{"compound": "Cs3MgH5", "space_group": "I4/mcm", "method": "DFT-PBE", "density [g/cm³]": 3.12, "energy above competing phases [meV/atom]": -4, "cohesive energy [eV/atom]": 1.88}
{"compound": "Ru3PrSi2", "space_group": "P6/mmm, no. 191", "method": "DFT-PBE", "density [g/cm³]": 8.28, "states at Fermi level [per eV per atom]": 1.01}
{"compound": "Na2CdSe2", "space_group": "Pbcn", "method": "DFT-r2SCAN", "formation energy [eV per atom]": -1.1}
{"compound": "Ti2LaAgO6", "space_group": "R32, no. 155", "method": "DFT-r2SCAN", "formation energy [eV per atom]": -3.0}
{"compound": "NiMnP", "space_group": "P-62m, no. 189", "method": "r2SCAN+rVV10", "largest atomic moment [μB]": 3.19, "magnetisation [T]": 0.00, "size of the spin polarisation at Fermi level [%]": 0.0, "lead of parallel spins over the best other order [meV per magnetic atom]": -62}
{"compound": "ReNa4O4N", "space_group": "I4, no. 79", "method": "DFT-r2SCAN", "magnetic moment [μB per atom]": 0.0}
{"compound": "BeMgSe2", "space_group": "I-42d, no. 122", "method": "DD-r2SCANH with spin-orbit coupling", "calculated band gap [eV]": 4.2}
{"compound": "PdNiTl2F6", "space_group": "Fm-3m, no. 225", "method": "r2SCAN+U", "calculated band gap [eV]": 2.0}
{"compound": "LuOBr", "space_group": "R-3m", "method": "DFT-PBE", "density [g/cm³]": 6.72, "energy above competing phases [meV/atom]": -57, "cohesive energy [eV/atom]": 5.74}
{"compound": "Ag5Cl7", "space_group": "P-1, no. 2", "system": "spin-unpolarized", "method": "DFT-HSE06", "calculated band gap [eV]": 0.7}
{"compound": "Na4Rb2Te3", "space_group": "I4/mmm, no. 139", "method": "DFT-HSE06", "calculated least direct gap [eV]": 2.77}
{"compound": "SiPN", "space_group": "Pnma, no. 62", "method": "HSEsol", "volume [Å³ per atom]": 14}
{"compound": "Hf2PS2", "space_group": "P63/mmc", "method": "r2SCAN+rVV10", "density [g/cm³]": 7.26, "cohesive energy [eV/atom]": 6.23, "states at Fermi level [per eV per atom]": 0.359}
{"compound": "AgGeI3", "space_group": "P3m1", "method": "r2SCAN+D4", "volume [Å³ per atom]": 36}
{"compound": "CoYLaN3", "space_group": "Imm2, no. 44", "method": "DFT-r2SCAN", "density [g/cm³]": 6.66, "energy above competing phases [meV/atom]": 62, "cohesive energy [eV/atom]": 5.65, "states at Fermi level [per eV per atom]": 0.20}
{"compound": "IrPSe", "space_group": "P213, no. 198", "method": "rev-vdW-DF2", "calculated band gap [eV]": 1.4}
{"compound": "BeMnCl4", "space_group": "Pc", "method": "r2SCAN+U", "density [g/cm³]": 2.30, "energy above competing phases [meV/atom]": 43}
{"compound": "WCrCsCl6", "space_group": "C2, no. 5", "method": "r2SCAN+U", "largest atomic moment [μB]": 3.39, "magnetisation [T]": 0.00}
{"compound": "Fe3Ti2Si", "space_group": "P63/mmc, no. 194", "system": "spin-unpolarized", "method": "DFT-r2SCAN", "formation energy [eV per atom]": -0.2, "experiment": "Fe3Ti2Si (alloy, P63/mmc): formation enthalpy = -335.4 kJ/mol (isoperibolic calorimetry)"}
{"compound": "ScNi2Si2", "space_group": "I4/mmm", "method": "DFT-r2SCAN", "volume [Å³ per atom]": 14}
{"compound": "CdCa2As2", "space_group": "Cmc21, no. 36", "method": "DFT-HSE06", "volume [Å³ per atom]": 26, "experiment": "volume = 25.44 Å³/atom (296 K, diffraction)"}
{"compound": "Ba4Ni3O9", "space_group": "P-6m2", "method": "r2SCAN+U", "volume [Å³ per atom]": 14}
{"compound": "Ga3Au6Rh2", "space_group": "I4/mmm, no. 139", "method": "DFT-r2SCAN", "volume [Å³ per atom]": 16}
{"compound": "ZnCaOSe", "space_group": "P63mc, no. 186", "method": "DFT-r2SCAN", "formation energy [eV per atom]": -2.0}